Simulation summary

orthorhombic Mo$_{3}$Y$_{2}$O$_{12}$ in Pbcn, chlorine replacing oxygen by the study of a defect in HSE06 (with r2SCAN's lattice and size correction) -> donor level below the CBM (HSE06) 1.69 eV, HSE06 defect acceptor level above the VBM 5.53 eV, HSE06 ionization energy of the deepest defect level, measured from the nearer band edge 1.69 eV
Mo7ReS16 in Amm2 by r2SCAN+rVV10 -> shear modulus 37 GPa, E-modulus 90 GPa
Pd8Al in I4/mmm, (301) surface by DFT (r2SCAN) -> work function Φ 5.1 eV
zirconium titanium oxide Zr$_{2}$TiO$_{6}$ in Pbcn, (110) surface by r2SCAN+rVV10 -> surface energy 1.4 J/m²
lanthanum manganese silicide LaMn$_{2}$Si$_{2}$ in I4/mmm by DFT (PBEsol) -> V/N 16 Å³/atom; vs measured: volume 17.96 Å³/atom (diffraction)
lead tin selenide PbSnSe$_{2}$ in R$\bar{3}$m by r2SCAN+rVV10 -> theoretical density 7.20 g cm⁻³, energy relative to the most stable decomposition products 26 meV atom⁻¹, cohesive energy of the solid 3.54 eV per atom, total density of states (TDOS) at E$_{F}$ 0.00 per eV per atom
U4Ni2C5 in Pmmm by DFT (r2SCAN) -> calculated E$_{g}$ 0.0 eV
barium palladium antimonide BaPd$_{2}$Sb$_{2}$ in I4/mmm, (112) surface by DFT (r2SCAN) -> work function Φ 3.8 eV